Q: What does DFT (PBE) give for LaTi₂Be₉ (No. 166)?
A: The volume is 11.9 Å³ per atom.

Q: What does HSE06 hybrid DFT give for AgAuF₄ (No. 124)?
A: The volume is 16.7 Å³ per atom.
Experimentally, AgAuF4 (I4/mcm) has a volume of 15.12 Å³/atom (diffraction).

Task: estimate the HSEsol result for SrCa₂P₂ (No. 194).
Answer: volume 28.4 Å³ per atom

Q: What does r2SCAN meta-GGA give for NaInF₄ (No. 14)?
A: The volume is 14.3 Å³ per atom.

Task: estimate the DFT (PBE) result for LuAu2 (I4/mmm).
Answer: volume 20.3 Å³ per atom

Q: What does r2SCAN meta-GGA give for Li3AsF6 (C2/m)?
A: The volume is 11.4 Å³ per atom.

Task: estimate the DFT (PBE) result for TlI-type SnS.
Answer: volume 25.1 Å³ per atom
In experiments on SnS (Pnma), the volume is 24.19 Å³/atom (diffraction).

Q: What does r2SCAN meta-GGA give for CeIrBe (C2/m)?
A: The volume is 18.8 Å³ per atom.

Task: estimate the r2SCAN meta-GGA result for ThNi3Pt2 (P6/mmm).
Answer: volume 15.9 Å³ per atom

Q: What does DFT (PBE) give for Heusler Ni₂ZrSn?
A: The volume is 15.7 Å³ per atom.
When Ni2ZrSn (Fm-3m) is measured, the volume is 15.45 Å³/atom (diffraction).

Task: estimate the r2SCAN meta-GGA result for Sr₃PCl₃ (No. 221).
Answer: volume 31.2 Å³ per atom

Q: What does r2SCAN meta-GGA give for NaBaAs (P4/nmm)?
A: The volume is 30.3 Å³ per atom.

Task: estimate the r2SCAN meta-GGA result for Ba₂Sr₂Ru₂O₉ (No. 150).
Answer: volume 14.5 Å³ per atom

Task: estimate the HSEsol result for Cs2GaH3 (Cmcm).
Answer: volume 25.1 Å³ per atom

Task: estimate the r2SCAN+rVV10 result for LiCuS (Cmme).
Answer: volume 16.7 Å³ per atom

Q: What does r2SCAN+rVV10 give for Rb₄BeP₂ (No. 166)?
A: The volume is 35.4 Å³ per atom.

Task: estimate the r2SCAN meta-GGA result for Mg₃WN₄ (No. 13).
Answer: volume 10.2 Å³ per atom

Task: estimate the r2SCAN meta-GGA result for CsAgBr3 (I4/mmm).
Answer: volume 32.4 Å³ per atom

Q: What does HSE06 hybrid DFT give for BaAgAs (No. 194)?
A: The volume is 27.9 Å³ per atom.
In experiments on it, the volume is 27.32 Å³/atom (diffraction).

Q: What does r2SCAN meta-GGA give for Zr2BSe (R-3m) (no spin)?
A: The volume is 17.6 Å³ per atom.

Q: What does HSE06 hybrid DFT give for NaCu3S2 (C2/m)?
A: The volume is 17.9 Å³ per atom.

Q: What does r2SCAN meta-GGA give for Sr₃CoON₂ (No. 123)?
A: The volume is 18.1 Å³ per atom.

Q: What does r2SCAN meta-GGA give for TmAg₄Al (No. 36)?
A: The volume is 18.4 Å³ per atom.

Task: estimate the r2SCAN meta-GGA result for NbCoGe (No. 62).
Answer: volume 13.9 Å³ per atom